Relaxed structures from a DFT study of interstitial Cr in ZnSe (F-43m)

They can include metastable forms and reference structures, such as a clean host or a free molecule. Learned potentials proposed many of the starting structures, and made any amorphous part.

A periodic cell (CrSe27Zn27, charge +1, net moment 5 μB), relaxed in HSE06:
55
Lattice="-8.4998 0 8.4998 0 8.4998 8.4998 -8.4998 8.4998 0" pbc="T T T"
Zn -2.812 0.079 2.787
Zn -8.408 5.662 2.789
Se -4.231 4.236 4.206
Se -7.057 7.079 4.22
Se -9.888 9.914 4.222
Zn -2.818 2.838 5.616
Zn -5.638 5.657 5.611
Zn -8.479 8.497 5.63
Zn -5.722 0.062 5.692
Zn -8.414 2.751 5.692
Zn -11.324 5.664 5.7
Se -7.069 4.252 7.039
Se -9.89 7.078 7.05
Se -4.246 7.08 7.029
Se -12.715 9.897 7.041
Se -7.068 9.904 7.039
Se -9.889 12.727 7.034
Zn -8.405 0.068 8.379
Zn -5.729 2.746 8.377
Zn -2.818 5.661 8.378
Zn -5.658 8.498 8.448
Zn -8.498 5.658 8.468
Zn -11.317 8.478 8.47
Zn -8.48 11.32 8.452
Se -12.794 12.683 9.816
Se -9.85 15.624 9.823
Se -9.902 4.235 9.874
Se -12.729 7.062 9.877
Se -7.077 7.081 9.861
Se -15.563 9.899 9.894
Se -9.893 9.895 9.864
Se -4.248 9.912 9.863
Se -7.06 12.727 9.864
Zn -8.495 2.838 11.289
Zn -11.316 5.655 11.29
Zn -5.731 5.66 11.288
Zn -14.135 8.476 11.291
Zn -8.499 8.479 11.287
Zn -11.322 11.251 11.288
Zn -5.642 11.338 11.29
Cr -11.314 14.14 11.277
Se -9.903 7.064 12.705
Se -12.743 9.893 12.717
Se -7.068 9.898 12.687
Se -15.574 12.725 12.716
Se -12.78 15.621 12.749
Se -9.849 12.685 12.764
Zn -8.496 5.658 14.111
Zn -11.317 8.479 14.109
Zn -14.156 11.321 14.126
Se -9.918 9.9 15.538
Se -12.742 12.725 15.547
Se -15.565 15.548 15.54
Zn -11.32 11.335 16.967
Zn -14.138 14.157 16.967

A periodic cell (CrSe27Zn27, net moment 4 μB), relaxed in HSE06 with forces of up to 0.11 eV/Å left:
55
Lattice="-8.4998 0 8.4998 0 8.4998 8.4998 -8.4998 8.4998 0" pbc="T T T"
Zn -0.001 0.002 0
Zn -2.813 0.013 2.814
Zn -5.666 2.837 2.836
Zn -2.837 5.659 2.836
Zn -5.677 8.477 2.824
Zn -8.501 11.316 2.824
Se -7.082 7.059 4.248
Se -4.25 4.241 4.251
Se -9.919 9.916 4.252
Zn -8.485 8.508 5.622
Zn -5.686 0.013 5.689
Zn -2.837 2.837 5.666
Zn -5.666 5.659 5.665
Zn -2.825 8.477 5.676
Zn -8.501 14.163 5.682
Zn -11.194 5.808 5.803
Zn -5.757 11.218 5.751
Se -7.079 4.234 7.083
Se -4.246 7.058 7.085
Se -12.75 9.917 7.084
Se -7.126 9.864 7.132
Se -9.92 12.739 7.083
Se -9.839 7.157 7.164
Zn -8.497 5.615 8.504
Zn -11.381 8.508 8.517
Zn -5.618 8.505 8.489
Zn -14.175 11.318 8.504
Zn -2.826 11.319 8.497
Zn -8.501 11.368 8.502
Zn -11.319 14.163 8.503
Zn -5.683 14.166 8.498
Se -9.92 4.234 9.92
Se -12.754 7.058 9.918
Se -7.152 7.153 9.85
Se -15.581 9.901 9.92
Se -9.872 9.865 9.877
Se -4.248 9.917 9.921
Se -12.754 12.742 9.93
Se -7.08 12.742 9.921
Se -9.912 15.576 9.914
Zn -5.796 5.797 11.208
Zn -11.249 11.22 11.251
Zn -8.501 14.166 11.319
Zn -8.513 8.506 11.383
Se -15.577 12.742 12.746
Se -9.917 7.059 12.755
Se -12.751 9.89 12.751
Se -7.08 9.916 12.754
Se -9.923 12.744 12.758
Cr -12.743 12.874 12.766
Se -12.747 15.606 12.754
Zn -8.501 11.318 14.177
Se -9.919 9.902 15.581
Se -12.745 12.744 15.574
Se -15.589 15.577 15.587

A periodic cell (CrSe27Zn27, charge +4, net moment 2 μB), relaxed in HSE06:
55
Lattice="-8.4998 0 8.4998 0 8.4998 8.4998 -8.4998 8.4998 0" pbc="T T T"
Zn -0.189 0.19 0.19
Zn -2.669 2.668 0.186
Zn -5.679 5.69 0.265
Zn -2.666 0.19 2.669
Zn -0.19 2.666 2.67
Zn -5.676 2.882 2.881
Zn -8.47 5.671 2.891
Zn -2.886 5.669 2.885
Zn -5.677 8.467 2.897
Se -4.268 4.256 4.272
Se -7.081 7.07 4.278
Se -9.917 9.915 4.326
Zn -5.682 0.278 5.678
Zn -8.475 2.883 5.681
Zn -2.882 2.881 5.681
Zn -11.094 5.687 5.686
Zn -5.677 5.665 5.681
Zn -0.27 5.689 5.674
Zn -8.463 8.465 5.684
Zn -2.893 8.467 5.679
Zn -5.68 11.109 5.681
Se -7.085 4.257 7.09
Se -9.898 7.124 7.14
Se -4.272 7.07 7.087
Se -12.726 9.945 7.136
Se -7.122 9.899 7.127
Se -9.949 12.725 7.124
Zn -5.681 2.882 8.479
Zn -8.471 5.669 8.472
Zn -2.886 5.672 8.475
Zn -11.326 8.531 8.535
Zn -5.677 8.468 8.466
Zn -8.521 11.335 8.522
Se -9.928 4.308 9.93
Se -7.136 7.126 9.898
Se -15.535 9.914 9.942
Se -9.93 9.939 9.928
Se -4.318 9.918 9.921
Se -12.738 12.726 9.912
Se -9.925 15.524 9.933
Se -12.723 7.124 9.96
Se -7.12 12.725 9.952
Zn -5.687 5.689 11.094
Zn -8.536 8.533 11.32
Zn -11.337 11.335 11.337
Se -9.959 7.127 12.72
Se -12.733 9.903 12.738
Se -7.135 9.948 12.722
Se -9.91 12.724 12.74
Se -15.513 12.834 12.849
Se -12.814 15.528 12.82
Cr -14.182 14.217 14.179
Se -9.935 9.916 15.536
Se -12.847 12.839 15.511
Se -15.543 15.529 15.543

A periodic cell (CrSe27Zn27, net moment 2 μB), relaxed in HSE06:
55
Lattice="-8.4998 0 8.4998 0 8.4998 8.4998 -8.4998 8.4998 0" pbc="T T T"
Zn -2.791 0.104 2.793
Zn -5.675 2.855 2.824
Zn -2.825 5.644 2.825
Zn -5.678 8.423 2.817
Se -7.103 7.025 4.243
Se -4.248 4.24 4.25
Se -9.882 9.958 4.254
Zn -8.498 8.488 5.61
Zn -5.7 0.096 5.699
Zn -2.824 2.853 5.674
Zn -5.673 5.647 5.672
Zn -11.256 5.9 5.717
Zn -2.815 8.423 5.678
Zn -8.453 14.143 5.692
Zn -5.748 11.116 5.751
Se -7.085 4.218 7.086
Se -4.239 7.024 7.105
Se -9.86 7.137 7.147
Se -7.14 9.822 7.147
Se -12.742 9.952 7.107
Se -9.902 12.744 7.094
Zn -8.499 0.009 8.499
Zn -8.497 5.613 8.501
Zn -11.389 8.497 8.514
Zn -5.606 8.485 8.503
Zn -14.164 11.34 8.544
Zn -8.51 11.341 8.512
Zn -11.305 14.142 8.54
Zn -5.693 14.146 8.455
Se -9.908 4.215 9.913
Se -12.756 7.021 9.895
Se -7.138 7.13 9.868
Se -9.888 9.849 9.892
Se -15.564 9.887 9.926
Se -4.249 9.959 9.887
Se -7.094 12.747 9.906
Se -9.919 15.605 9.918
Se -12.734 12.737 9.99
Zn -5.715 5.875 11.258
Zn -11.283 11.173 11.285
Zn -16.939 11.34 11.329
Zn -8.543 14.146 11.307
Zn -8.509 8.494 11.39
Se -7.107 9.955 12.745
Se -9.991 12.741 12.737
Se -12.746 15.751 12.74
Se -9.892 7.019 12.758
Se -12.751 9.815 12.754
Se -15.495 12.726 12.78
Cr -12.804 12.91 12.832
Zn -8.548 11.343 14.164
Se -12.779 12.727 15.501
Se -9.925 9.887 15.568
Se -15.576 15.606 15.577
Zn -11.327 11.343 16.941

A periodic cell (CrSe27Zn27, net moment 4 μB), relaxed in HSE06:
55
Lattice="-8.4998 0 8.4998 0 8.4998 8.4998 -8.4998 8.4998 0" pbc="T T T"
Zn -2.812 0.031 2.814
Zn -5.67 2.849 2.827
Zn -2.829 5.65 2.829
Zn -5.672 8.462 2.828
Se -4.248 4.241 4.25
Se -7.086 7.047 4.243
Se -9.914 9.922 4.252
Zn -8.485 8.501 5.615
Zn -5.683 0.033 5.683
Zn -2.827 2.848 5.67
Zn -5.668 5.653 5.668
Zn -2.826 8.462 5.673
Zn -8.482 14.159 5.684
Zn -11.196 5.829 5.785
Zn -5.759 11.193 5.761
Se -7.083 4.228 7.085
Se -4.239 7.047 7.089
Se -12.745 9.924 7.083
Se -7.133 9.855 7.139
Se -9.909 12.748 7.089
Se -9.843 7.162 7.163
Zn -8.495 0.009 8.494
Zn -8.499 5.614 8.502
Zn -11.388 8.508 8.522
Zn -5.612 8.499 8.489
Zn -14.171 11.324 8.511
Zn -8.508 11.356 8.51
Zn -11.313 14.16 8.515
Zn -5.683 14.161 8.484
Se -9.912 4.22 9.917
Se -12.758 7.046 9.916
Se -7.155 7.158 9.85
Se -15.57 9.896 9.923
Se -9.887 9.87 9.891
Se -4.247 9.923 9.917
Se -12.76 12.749 9.936
Se -7.087 12.75 9.912
Se -9.91 15.59 9.91
Zn -5.783 5.815 11.202
Zn -11.264 11.228 11.265
Zn -16.984 11.317 11.323
Zn -8.515 14.163 11.313
Zn -8.519 8.506 11.388
Se -7.082 9.925 12.748
Se -15.567 12.744 12.739
Se -9.912 7.045 12.76
Se -12.751 9.88 12.755
Cr -12.788 12.848 12.805
Se -9.933 12.752 12.763
Se -12.748 15.605 12.75
Zn -8.512 11.325 14.172
Se -9.923 9.897 15.573
Se -12.735 12.749 15.567
Se -15.58 15.584 15.582
Zn -11.323 11.322 16.984

A periodic cell (CrSe27Zn27, charge +4, net moment 4 μB), relaxed in HSE06:
55
Lattice="-8.4998 0 8.4998 0 8.4998 8.4998 -8.4998 8.4998 0" pbc="T T T"
Zn -2.81 2.81 0.002
Zn -5.714 5.71 0.018
Zn -2.795 0.015 2.798
Zn -0.004 2.807 2.81
Zn -5.66 2.854 2.842
Zn -8.483 5.711 2.788
Zn -2.845 5.678 2.846
Se -7.072 7.067 4.246
Se -4.25 4.234 4.253
Se -9.925 9.914 4.255
Zn -8.502 8.502 5.606
Zn -5.704 0.013 5.705
Zn -8.499 2.809 5.692
Zn -2.84 2.853 5.663
Zn -5.656 5.678 5.658
Zn -0.017 5.709 5.715
Zn -11.167 5.841 5.836
Zn -5.852 11.168 5.851
Se -7.07 4.231 7.074
Se -4.242 7.067 7.075
Se -12.748 9.914 7.076
Se -9.922 12.739 7.08
Se -9.825 7.154 7.179
Se -7.169 9.807 7.176
Zn -8.5 0.007 8.501
Zn -5.692 2.807 8.499
Zn -8.5 5.601 8.502
Zn -2.787 5.71 8.486
Zn -11.4 8.502 8.499
Zn -5.599 8.503 8.504
Zn -8.499 11.388 8.501
Se -7.174 7.155 9.827
Se -9.825 9.805 9.829
Se -9.929 4.233 9.932
Se -12.757 7.066 9.93
Se -15.589 9.91 9.912
Se -4.249 9.914 9.93
Se -7.077 12.739 9.925
Se -9.909 15.585 9.912
Se -12.738 12.736 10.047
Zn -11.148 11.163 11.15
Zn -5.835 5.84 11.171
Zn -14.201 8.508 11.301
Zn -8.497 8.503 11.4
Se -10.042 12.738 12.742
Se -9.927 7.067 12.76
Se -7.073 9.914 12.752
Se -12.75 10.043 12.752
Se -15.458 12.736 12.761
Cr -12.746 12.733 12.75
Se -12.746 15.447 12.753
Zn -11.302 8.513 14.199
Se -12.758 12.738 15.46
Se -9.91 9.91 15.592
Se -15.59 15.585 15.592

A periodic cell (CrSe27Zn27, charge +3, net moment 3 μB), relaxed in DD-RSH-CAM:
55
Lattice="-8.4998 0 8.4998 0 8.4998 8.4998 -8.4998 8.4998 0" pbc="T T T"
Se -4.365 4.33 4.122
Se -6.999 6.967 4.14
Se -9.915 9.902 4.369
Zn -3.025 3.019 5.463
Zn -8.311 8.321 5.457
Zn -5.673 5.656 5.722
Se -7.102 4.229 7.066
Se -4.248 7.078 7.064
Se -9.924 7.211 7.059
Se -12.618 9.9 7.075
Cr -9.93 9.901 7.061
Se -7.223 9.904 7.056
Se -9.923 12.598 7.065
Zn -5.695 2.869 8.524
Zn -8.476 5.662 8.51
Zn -2.88 5.671 8.52
Zn -5.67 8.461 8.509
Zn -11.527 8.307 8.669
Zn -8.328 11.511 8.663
Se -9.935 9.901 9.761
Se -9.92 4.229 9.883
Se -7.084 7.068 9.903
Se -15.599 9.897 9.889
Se -4.244 9.898 9.886
Se -12.762 12.741 9.905
Se -9.922 15.578 9.889
Se -12.846 6.965 9.99
Se -6.989 12.824 10.002
Zn -8.466 2.869 11.293
Zn -11.263 5.654 11.314
Zn -5.675 5.66 11.314
Zn -8.479 8.461 11.316
Zn -2.871 8.46 11.309
Zn -14.172 8.551 11.313
Zn -5.676 11.231 11.312
Zn -11.382 11.365 11.333
Zn -8.582 14.154 11.313
Se -9.923 7.078 12.74
Se -12.746 9.896 12.741
Se -7.102 9.897 12.743
Se -15.583 12.74 12.726
Se -9.924 12.726 12.744
Se -12.762 15.567 12.725
Zn -8.467 5.672 14.107
Zn -5.678 8.459 14.116
Zn -14.152 11.366 14.106
Zn -11.374 14.157 14.112
Zn -11.325 8.501 14.162
Zn -8.519 11.312 14.16
Se -9.922 9.902 15.564
Se -12.742 12.728 15.564
Se -15.598 15.578 15.566
Zn -14.176 14.152 16.908
Zn -8.521 8.501 16.966
Zn -11.327 11.311 16.968

A periodic cell (CrSe27Zn27, charge +2, net moment 4 μB), relaxed in DD-RSH-CAM:
55
Lattice="-8.4998 0 8.4998 0 8.4998 8.4998 -8.4998 8.4998 0" pbc="T T T"
Zn -2.799 0.082 2.807
Zn -5.672 2.859 2.842
Zn -2.826 5.643 2.84
Zn -5.698 8.425 2.809
Se -4.25 4.247 4.252
Se -7.108 7.034 4.251
Se -9.889 9.958 4.253
Zn -8.5 8.499 5.604
Zn -5.703 0.082 5.695
Zn -2.829 2.859 5.662
Zn -5.674 5.643 5.663
Zn -2.8 8.424 5.696
Zn -11.233 5.908 5.801
Zn -5.77 11.101 5.809
Se -7.096 4.227 7.077
Se -4.256 7.035 7.094
Se -12.743 9.955 7.095
Se -9.905 12.756 7.079
Se -9.835 7.16 7.171
Se -7.153 9.824 7.163
Zn -8.499 0.003 8.502
Zn -11.304 2.828 8.487
Zn -5.696 2.827 8.516
Zn -8.501 5.598 8.501
Zn -11.405 8.499 8.5
Zn -5.593 8.498 8.503
Zn -8.5 11.384 8.502
Zn -11.3 14.177 8.51
Zn -5.699 14.178 8.494
Se -7.166 7.162 9.833
Se -9.845 9.825 9.844
Se -9.902 4.226 9.929
Se -12.742 7.036 9.911
Se -15.566 9.886 9.923
Se -4.256 9.956 9.909
Se -7.094 12.757 9.925
Se -9.933 15.606 9.919
Se -12.744 12.745 10.017
Zn -5.77 5.904 11.2
Zn -11.23 11.102 11.195
Zn -16.947 11.325 11.314
Zn -8.54 14.184 11.3
Zn -8.501 8.499 11.401
Se -10.063 12.747 12.74
Se -9.89 7.032 12.755
Se -12.748 9.85 12.754
Se -7.111 9.959 12.752
Se -15.436 12.744 12.766
Cr -12.75 12.741 12.753
Se -12.751 15.642 12.75
Zn -8.554 11.327 14.189
Zn -16.959 14.182 14.203
Se -12.753 12.746 15.488
Se -9.93 9.887 15.583
Se -15.566 15.605 15.585

A periodic cell (CrSe27Zn27, charge +1, net moment 5 μB), relaxed in DD-RSH-CAM:
55
Lattice="-8.4998 0 8.4998 0 8.4998 8.4998 -8.4998 8.4998 0" pbc="T T T"
Zn -2.812 0.086 2.787
Zn -8.399 5.662 2.79
Se -4.231 4.236 4.206
Se -7.054 7.083 4.223
Se -9.885 9.917 4.225
Zn -2.819 2.837 5.617
Zn -5.639 5.655 5.612
Zn -8.478 8.497 5.631
Zn -5.718 0.057 5.688
Zn -8.417 2.754 5.689
Zn -11.323 5.664 5.708
Se -7.069 4.253 7.039
Se -4.249 7.084 7.027
Se -12.714 9.897 7.041
Se -7.068 9.905 7.039
Se -9.886 12.725 7.032
Se -9.888 7.082 7.052
Zn -8.409 0.063 8.383
Zn -5.725 2.749 8.381
Zn -2.819 5.661 8.369
Zn -5.659 8.498 8.447
Zn -8.497 5.657 8.468
Zn -11.317 8.478 8.47
Zn -8.479 11.318 8.451
Se -12.794 12.683 9.814
Se -9.85 15.624 9.822
Se -9.903 4.236 9.874
Se -12.729 7.063 9.877
Se -7.08 7.084 9.857
Se -15.563 9.899 9.895
Se -9.89 9.894 9.861
Se -4.251 9.914 9.86
Se -7.059 12.725 9.861
Zn -8.495 2.837 11.289
Zn -11.316 5.654 11.29
Zn -5.74 5.66 11.287
Zn -14.135 8.476 11.29
Zn -8.499 8.479 11.288
Zn -11.323 11.242 11.288
Zn -5.643 11.337 11.29
Cr -11.314 14.141 11.278
Se -9.903 7.064 12.704
Se -12.746 9.892 12.72
Se -7.068 9.898 12.686
Se -15.576 12.723 12.719
Se -12.78 15.622 12.749
Se -9.848 12.685 12.764
Zn -8.495 5.658 14.112
Zn -11.316 8.478 14.109
Zn -14.157 11.319 14.127
Se -9.919 9.9 15.538
Se -12.745 12.723 15.549
Se -15.565 15.549 15.54
Zn -11.319 11.334 16.966
Zn -14.138 14.157 16.967

A periodic cell (CrSe27Zn27, net moment 4 μB), relaxed in DD-RSH-CAM with forces of up to 0.17 eV/Å left:
55
Lattice="-8.4998 0 8.4998 0 8.4998 8.4998 -8.4998 8.4998 0" pbc="T T T"
Zn -0.002 0.002 0
Zn -2.815 0.01 2.817
Zn -5.665 2.837 2.837
Zn -2.837 5.658 2.836
Zn -5.674 8.481 2.828
Zn -8.498 11.319 2.826
Se -7.081 7.059 4.246
Se -9.92 9.918 4.25
Se -4.251 4.242 4.251
Zn -8.486 8.506 5.618
Zn -5.684 0.01 5.686
Zn -2.838 2.836 5.665
Zn -5.666 5.658 5.665
Zn -2.829 8.481 5.673
Zn -8.498 14.161 5.679
Zn -11.188 5.815 5.81
Zn -5.769 11.209 5.764
Se -7.078 4.232 7.082
Se -4.244 7.057 7.083
Se -12.753 9.919 7.083
Se -7.139 9.853 7.145
Se -9.922 12.743 7.08
Se -9.829 7.168 7.174
Zn -8.497 5.611 8.504
Zn -11.385 8.507 8.517
Zn -5.614 8.504 8.49
Zn -14.174 11.32 8.507
Zn -2.827 11.321 8.494
Zn -8.5 11.373 8.502
Zn -11.323 14.161 8.507
Zn -5.68 14.163 8.495
Se -7.163 7.165 9.839
Se -9.922 4.233 9.922
Se -12.757 7.058 9.92
Se -15.58 9.902 9.921
Se -9.859 9.854 9.864
Se -4.245 9.92 9.922
Se -12.757 12.744 9.939
Se -7.077 12.745 9.923
Se -9.913 15.576 9.914
Zn -5.804 5.806 11.2
Zn -11.236 11.211 11.238
Zn -8.504 14.163 11.322
Zn -8.513 8.505 11.387
Se -15.567 12.743 12.743
Se -9.919 7.058 12.757
Se -12.751 9.906 12.751
Se -7.079 9.919 12.756
Se -9.932 12.745 12.761
Cr -12.743 12.859 12.764
Se -12.748 15.596 12.754
Zn -8.504 11.321 14.176
Se -9.92 9.902 15.58
Se -12.742 12.745 15.566
Se -15.588 15.577 15.586

A periodic cell (CrSe27Zn27, charge +4, net moment 2 μB), relaxed in DD-RSH-CAM with forces of up to 0.15 eV/Å left:
55
Lattice="-8.4998 0 8.4998 0 8.4998 8.4998 -8.4998 8.4998 0" pbc="T T T"
Zn -0.138 0.138 0.133
Zn -2.76 2.772 0.098
Zn -5.706 5.695 0.228
Zn -2.681 0.178 2.694
Zn -0.128 2.746 2.742
Zn -5.681 2.875 2.872
Zn -8.491 5.67 2.874
Zn -2.878 5.689 2.866
Zn -5.684 8.506 2.874
Se -4.272 4.262 4.273
Se -7.093 7.078 4.267
Se -9.919 9.931 4.32
Zn -5.671 0.208 5.661
Zn -8.485 2.868 5.68
Zn -2.882 2.874 5.692
Zn -11.132 5.688 5.66
Zn -5.681 5.701 5.684
Zn -0.24 5.675 5.68
Zn -8.481 8.496 5.686
Zn -2.869 8.506 5.688
Zn -5.685 11.177 5.679
Se -7.087 4.256 7.091
Se -9.901 7.107 7.125
Se -4.262 7.079 7.099
Se -12.743 9.932 7.121
Se -7.107 9.9 7.123
Se -9.955 12.721 7.127
Zn -5.681 2.865 8.49
Zn -8.489 5.678 8.494
Zn -2.87 5.675 8.498
Zn -11.336 8.532 8.516
Zn -5.667 8.502 8.498
Zn -8.522 11.336 8.52
Se -9.932 4.294 9.935
Se -7.121 7.111 9.903
Se -15.562 9.925 9.936
Se -9.93 9.909 9.925
Se -4.296 9.932 9.93
Se -12.733 12.714 9.905
Se -9.921 15.546 9.932
Se -12.742 7.117 9.954
Se -7.124 12.72 9.954
Zn -5.665 5.679 11.126
Zn -8.521 8.534 11.333
Zn -11.333 11.332 11.336
Se -9.961 7.117 12.733
Se -7.123 9.938 12.733
Se -9.906 12.714 12.739
Se -12.743 9.905 12.751
Se -15.594 12.784 12.761
Se -12.8 15.527 12.795
Cr -14.164 14.125 14.191
Se -15.566 15.53 15.548
Se -9.931 9.928 15.561
Se -12.734 12.763 15.631

A periodic cell (CrSe27Zn27, net moment 2 μB), relaxed in DD-RSH-CAM:
55
Lattice="-8.4998 0 8.4998 0 8.4998 8.4998 -8.4998 8.4998 0" pbc="T T T"
Zn -2.776 0.164 2.78
Zn -5.678 2.857 2.823
Zn -2.818 5.636 2.82
Zn -5.687 8.393 2.813
Se -7.12 7.004 4.244
Se -4.249 4.242 4.252
Se -9.864 9.983 4.262
Zn -8.504 8.483 5.607
Zn -5.723 0.163 5.722
Zn -5.682 5.636 5.683
Zn -11.291 6.005 5.707
Zn -2.812 8.394 5.689
Zn -11.323 11.354 5.679
Zn -8.435 14.116 5.7
Zn -5.767 11.071 5.761
Se -7.096 4.204 7.099
Se -4.242 7.003 7.123
Se -12.742 9.983 7.137
Se -9.896 12.74 7.105
Se -9.844 7.146 7.159
Se -7.144 9.785 7.153
Zn -5.703 14.12 8.433
Zn -8.501 0.004 8.501
Zn -8.498 5.614 8.503
Zn -11.396 8.484 8.496
Zn -5.602 8.479 8.514
Zn -8.501 11.324 8.501
Zn -14.157 11.356 8.584
Zn -11.301 14.117 8.567
Se -9.903 4.205 9.905
Se -12.758 7.002 9.88
Se -7.141 7.129 9.86
Se -9.854 9.789 9.858
Se -15.565 9.879 9.935
Se -4.255 9.988 9.866
Se -7.104 12.743 9.898
Se -9.928 15.612 9.929
Se -12.689 12.705 10.045
Zn -11.24 11.076 11.242
Zn -5.702 5.961 11.303
Zn -16.918 11.354 11.343
Zn -8.567 14.12 11.301
Zn -8.49 8.479 11.396
Se -7.136 9.986 12.744
Se -10.042 12.702 12.686
Se -12.761 15.918 12.738
Se -9.878 7.003 12.76
Se -12.749 9.797 12.753
Se -15.459 12.703 12.81
Cr -12.733 12.957 12.779
Zn -8.586 11.36 14.158
Se -12.821 12.699 15.458
Se -9.933 9.882 15.567
Se -15.574 15.613 15.572
Zn -11.342 11.361 16.913

A periodic cell (CrSe27Zn27, net moment 4 μB), relaxed in DD-RSH-CAM:
55
Lattice="-8.4998 0 8.4998 0 8.4998 8.4998 -8.4998 8.4998 0" pbc="T T T"
Zn -0.001 0.002 0.001
Zn -2.818 0.026 2.82
Zn -5.671 2.842 2.83
Zn -2.834 5.649 2.834
Zn -5.669 8.471 2.833
Se -4.25 4.234 4.252
Se -7.082 7.057 4.251
Se -9.915 9.922 4.251
Zn -8.486 8.505 5.616
Zn -5.683 0.027 5.683
Zn -2.83 2.841 5.671
Zn -5.668 5.649 5.668
Zn -2.832 8.471 5.67
Zn -8.493 14.166 5.685
Zn -11.204 5.823 5.796
Zn -5.764 11.209 5.767
Se -7.08 4.226 7.084
Se -4.247 7.054 7.084
Se -12.752 9.923 7.086
Se -7.13 9.858 7.137
Se -9.916 12.742 7.086
Se -9.838 7.163 7.165
Zn -8.5 5.613 8.502
Zn -11.388 8.505 8.516
Zn -5.612 8.502 8.489
Zn -14.173 11.32 8.516
Zn -8.501 11.355 8.502
Zn -11.316 14.165 8.509
Zn -5.686 14.169 8.494
Se -7.157 7.159 9.844
Se -9.917 4.226 9.921
Se -12.751 7.056 9.92
Se -15.576 9.894 9.925
Se -9.867 9.859 9.872
Se -4.247 9.924 9.917
Se -7.085 12.744 9.917
Se -12.754 12.752 9.939
Se -9.919 15.587 9.918
Zn -5.795 5.809 11.208
Zn -11.234 11.21 11.241
Zn -16.986 11.319 11.328
Zn -8.507 14.17 11.316
Zn -8.513 8.502 11.388
Se -15.564 12.752 12.747
Se -9.917 7.055 12.754
Se -12.749 9.907 12.753
Se -7.085 9.924 12.753
Cr -12.743 12.805 12.761
Se -9.934 12.759 12.759
Se -12.75 15.597 12.752
Zn -8.515 11.322 14.175
Se -9.923 9.895 15.578
Se -12.743 12.759 15.565
Se -15.583 15.587 15.583
Zn -11.327 11.323 16.986

A periodic cell (CrSe27Zn27, charge +4, net moment 2 μB), relaxed in DD-RSH-CAM:
55
Lattice="-8.4998 0 8.4998 0 8.4998 8.4998 -8.4998 8.4998 0" pbc="T T T"
Zn -5.712 5.706 0.016
Zn -2.799 0.008 2.803
Zn -5.662 2.851 2.839
Zn -8.487 5.707 2.79
Zn -2.844 5.682 2.845
Zn -8.497 11.31 2.816
Se -7.071 7.067 4.246
Se -4.25 4.232 4.253
Se -9.925 9.916 4.252
Zn -8.501 8.502 5.599
Zn -5.699 0.007 5.702
Zn -2.838 2.849 5.665
Zn -5.657 5.682 5.659
Zn -0.013 5.706 5.713
Zn -11.153 5.851 5.85
Zn -5.861 11.153 5.861
Se -7.069 4.23 7.072
Se -4.241 7.067 7.073
Se -12.751 9.916 7.076
Se -9.922 12.739 7.079
Se -9.816 7.161 7.187
Se -7.173 9.801 7.18
Zn -8.499 0.005 8.501
Zn -8.501 5.593 8.502
Zn -2.789 5.705 8.49
Zn -11.407 8.501 8.5
Zn -5.591 8.503 8.503
Zn -14.187 11.31 8.506
Zn -8.5 11.391 8.502
Se -7.183 7.164 9.816
Se -9.823 9.8 9.826
Se -9.93 4.23 9.933
Se -12.757 7.067 9.931
Se -15.59 9.911 9.911
Se -4.246 9.916 9.929
Se -7.077 12.739 9.926
Se -9.91 15.587 9.912
Se -12.735 12.741 10.056
Zn -11.139 11.15 11.14
Zn -5.848 5.851 11.155
Zn -14.199 8.511 11.304
Zn -8.498 8.502 11.407
Se -10.052 12.743 12.738
Se -9.928 7.067 12.76
Se -7.074 9.915 12.755
Se -12.751 10.05 12.751
Se -15.447 12.741 12.766
Cr -12.747 12.734 12.751
Se -12.748 15.437 12.753
Zn -11.304 8.516 14.197
Zn -8.505 11.312 14.187
Se -12.763 12.743 15.449
Se -9.909 9.91 15.593
Se -15.589 15.586 15.591
Zn -11.315 11.314 16.995

A periodic cell (CrSe27Zn27, charge +1, net moment 5 μB), relaxed in HSE06:
55
Lattice="-8.4998 0 8.4998 0 8.4998 8.4998 -8.4998 8.4998 0" pbc="T T T"
Zn -2.88 2.853 0.07
Zn -5.785 5.759 0.059
Zn -8.476 8.448 0.059
Zn -5.784 8.444 2.747
Zn -0.056 2.853 2.834
Zn -2.874 5.674 2.836
Zn -8.477 5.75 2.753
Se -4.29 4.261 4.238
Se -9.96 9.93 4.239
Se -7.126 7.093 4.256
Zn -8.466 2.851 5.656
Zn -2.876 2.852 5.651
Zn -5.699 5.671 5.654
Zn -0.057 5.672 5.653
Zn -11.378 5.767 5.658
Zn -2.88 8.443 5.657
Zn -8.554 8.529 5.656
Zn -5.788 11.352 5.66
Se -7.119 4.272 7.083
Se -9.948 7.103 7.083
Se -4.302 7.087 7.079
Se -12.788 9.932 7.067
Se -7.132 9.92 7.082
Se -9.963 12.76 7.068
Zn -5.696 2.852 8.476
Zn -8.538 5.69 8.495
Zn -2.879 5.672 8.476
Zn -11.376 8.531 8.476
Zn -5.713 8.514 8.492
Zn -8.556 11.351 8.476
Se -9.95 4.272 9.913
Se -12.771 7.092 9.905
Se -7.124 7.097 9.906
Se -15.627 9.95 9.904
Se -9.95 9.921 9.898
Se -4.304 9.922 9.913
Se -7.125 12.741 9.904
Se -12.802 12.771 9.899
Se -9.98 15.593 9.904
Zn -11.376 11.349 11.244
Zn -5.714 5.689 11.318
Zn -8.542 8.514 11.318
Zn -2.878 8.53 11.332
Zn -5.701 11.35 11.335
Se -9.952 7.092 12.734
Se -12.849 9.878 12.682
Se -7.122 9.918 12.73
Se -15.631 12.77 12.729
Se -9.914 12.813 12.692
Se -12.801 15.603 12.727
Cr -11.385 11.349 14.145
Zn -5.698 8.53 14.153
Se -15.63 15.597 15.548
Se -9.908 9.882 15.623
Se -12.839 12.816 15.623
